Computed values

According to DFT (r2SCAN), Y5AlSe4 in I4/m has a 4d orbital population per Y atom (occupied states) of 2.1, a 3p orbital population per Al atom (occupied states) of 2.5, a band center ε_3p − E$_F$ of occupied Al states of -1.31 eV, a 4p orbital population per Se atom (occupied states) of 4.6 and a band center ε_4p − E$_F$ of occupied Se states of -4.89 eV.
According to r²SCAN+U+rVV10, MgCr$_2$F$_{12}$ in P$\bar{1}$ has a local magnetic moment on Cr of 0.84 μ_B.
At the r²SCAN+rVV10 level, C16H17NO3 in P-1 shows an atomic volume of 9 Å³/atom.
At the r²SCAN+rVV10 level, LaSb3Te6 in P21/m shows a ratio of bulk to shear moduli (K/G) of 2.19, a v$_l$ of 2.75 km s⁻¹, a transverse wave speed c$_T$ of 1.47 km s⁻¹, a Debye-averaged speed of sound of 1.64 km s⁻¹, a θ$_D$ of 150 K and a lower limit of lattice thermal conductivity of 0.30 W/(m K).
At the r²SCAN+U+rVV10 level, Fe$_5$(TeO$_3$)$_6$Cl$_2$ in P1 shows a total magnetic moment per atom of 0.5 μB per atom.
According to DFT (r2SCAN), LaRuZn$_3$ in P2$_1$/m has a ρλ along the worst axis of 38.2 ×10⁻¹⁶ Ω m².
According to r²SCAN shifted to the HSE06 gap with spin–orbit coupling, US2O9 in P-1, #2 has a static refractive index n(0) of 1.68, an optical permittivity ε$_{opt}$ of 2.82, a refractive index at 589 nm of 1.70, a double refraction at long wavelengths of 0.098, a Δn at 589 nm of 0.095 and a V-number of 45.
According to DFT (r2SCAN), Fe$_2$CoGe in P4/mmm has a net magnetization of 1.73 T and a DOS spin polarization at E$_F$ of -45 %. In the lab, Fe2CoGe (F-43m) shows a saturation moment per atom of 1.25 μB (polycrystal, 5 K, SQUID magnetometry at 5 T).
According to DFT (r2SCAN), NbRh$_2$Pt$_6$ in P4$_2$/mnm has a heat of formation of -0.4 eV per atom.
At the DFT (r2SCAN) level, praseodymium iridium germanide (PrIr2Ge2) in P4/nmm, #129 shows a ⟨V$_{Bader}$⟩(Pr) of 19.1 Å^3, a ⟨V$_{Bader}$⟩(Ir) of 22.0 Å^3 and a ⟨V$_{Bader}$⟩(Ge) of 14.5 Å^3.
At the DFT (r2SCAN) level, Fe3Co in Immm shows a total magnetic moment per atom of 2.5 μB per atom. When Fe3Co (phase not stated) is measured, the saturation moment per atom is 2.5 μB (approximate peak value of Fe-Co alloys near this composition).
According to DFT (r2SCAN), ScPtGa in Pnma has a Drude plasma frequency of 4.65 eV, a square root of the mean-square Fermi velocity of 5.73 ×10⁵ m/s, a ρ$_0$ × λ of 13.7 ×10⁻¹⁶ Ω m², an ω$_p$,min of 3.68 eV, a max. plasma freq. of 5.51 eV and a ρλ product along the best axis of 9.66 ×10⁻¹⁶ Ω m².
According to r²SCAN+rVV10, C$_{14}$H$_{14}$O$_3$ in P$\bar{1}$ has a ΔE$_{hull}$ of 206 meV/atom, a cohesive energy E$_c$ of 5.00 eV per atom and a theoretical density of 1.46 g/cm3.
According to DFT (r2SCAN), LaMg9Pd3 in C2/m has a real part of the relative permittivity at 633 nm of -12 and an Im(ε) at 633 nm of 14.
At the r²SCAN+rVV10 level, C20H12Cl4N2 in P21/c shows an effective hole mass parallel to a of 1.9 mₑ and a hole effective mass perpendicular to the ab plane of 28 mₑ.
According to r²SCAN+rVV10, C8H12Cl2N2O2 in P-1 has an effective mass of electrons of 6.00 mₑ.
According to r²SCAN+rVV10, Na$_2$UNp$_2$S$_6$ in C2/m has a magnitude of the U spin magnetic moment with spin-orbit coupling of 1.94 μ_B, a magnitude of the Np spin magnetic moment with spin-orbit coupling of 3.40 μ_B and a net spin moment with SOC of 9.63 μB per formula unit.
According to r²SCAN+U shifted to the HSE06 gap, NiMn$_2$O$_4$ in P1 has a theoretical onset–gap separation (E$_{onset}$ − E$_{gap}$) of 0.30 eV, a direct-transition absorption onset at α = 10 × 10⁴ cm⁻¹ of 2.53 eV, a direct-transition absorption coefficient α(589 nm) of 6.9 per μm and a limiting efficiency of a 0.5-micrometre-thick solar cell based on the direct absorption spectrum of 21.5 %.
At the hybrid DFT (HSE06) level, ordered Cs$_{1.5}$Rb$_{0.5}$MgPb in Pm shows a theoretical smallest valence-to-conduction band separation at the same k-point of 0.37 eV, a theoretical band gap including spin-orbit coupling of 0.18 eV and a theoretical smallest direct gap including spin–orbit coupling (SOC) of 0.47 eV.
At the DFT (r2SCAN) level, Ag$_3$Al$_4$ in I4mm shows a real part of the relative permittivity at 633 nm of -27 and an Im(ε) at 633 nm of 32.
At the DFT (r2SCAN) level, LaCo5Si3 in Cmcm shows a modulus of elasticity in shear of 64.0 GPa, an elastic modulus (E) of 167 GPa, a negative ratio of transverse to axial strain of 0.31, a theoretical density of 6.80 g/cm3, a bulk modulus B of 144 GPa and a universal anisotropy index A^U of 1.5.
At the r²SCAN+rVV10 level, C13H10Ag3As2NO5 in P-1 shows an electron effective mass m$_e$* at 5° from a of 0.92 mₑ, an electron effective mass m$_e$* (20° off the b-axis) of 3.5 mₑ and an electron effective mass at 20° from c* of 4.3 mₑ.
According to DFT (r2SCAN), YRh$_6$Si$_4$ in P$\bar{6}$m2 has an interband ε$_2$ averaged over 800–2500 nm of 30.
At the DFT (r2SCAN) level, Cr$_4$SbSe$_8$ in R$\bar{3}$m shows a total magnetic moment per atom of 0.8 μB per atom.